Calculated properties

crystal, space group, theory, atomic volume [A^3/atom], measured
KNbO3, C2/c, DFT-PBEsol, 17.6, KNbO3 (P4mm): volume 12.98 Å³/atom (diffraction)
orthorhombic LaYSe3, Pnma, r2SCAN+rVV10, 27.7, -
tetragonal La8Sc3Al4HfO24, P4/m, DFT (r2SCAN), 12.1, -
cubic Ba3SrPt3Si20, Pm-3n, DFT (r2SCAN), 20.5, -
Zr6Sn2C, P21/c, DFT (r2SCAN), 21.4, -
tetragonal Si39C41, P-4m2, hybrid DFT (HSE06), 10.2, -
hexagonal GeSi2, P-6m2, DFT (r2SCAN), 21.0, -
orthorhombic Mg7Pt23Au4, Cmmm, DFT (r2SCAN), 15.5, -
cubic NiPd, Fd-3m, DFT (r2SCAN), 12.9, -
Ca2Y2HfSi3O13, P-1, r2SCAN+rVV10, 12.1, -
hexagonal BaPt3Al2, P6/mmm, DFT (r2SCAN), 19.0, -
triclinic La12CrMo11N36, P1, DFT (r2SCAN), 16.2, -
monoclinic GeWO4, P21/c, DFT (r2SCAN), 13.5, -
Cs2Li2BeAl2As4, Ibam, r2SCAN+rVV10, 22.9, -
Tl2ZnCl4, Pnma, r2SCAN+rVV10, 28.0, -
monoclinic La7Cu8GaO16, C2/m, r2SCANh, 17.0, -
CaPdO3, Pnma, DFT (r2SCAN), 11.4, -
triclinic La16AuIn15O48, P-1, r2SCANh, 14.0, -
hexagonal Hf2Zr6B5AsN4, P63/mmc, DFT (r2SCAN), 12.4, -
monoclinic LiGeO2F, P21/m, r2SCAN+rVV10, 8.8, -
monoclinic Y2CoMnO6, Cm, hybrid DFT (HSE06), 12.5, -
tetragonal Rb2LiAlAs2, P-4m2, HSE06+D3, 23.9, -
LiB32P32, P-43m, r2SCAN+rVV10, 11.5, -
orthorhombic Mn2FeRh4Sn, Pmmn, DFT (r2SCAN), 14.5, -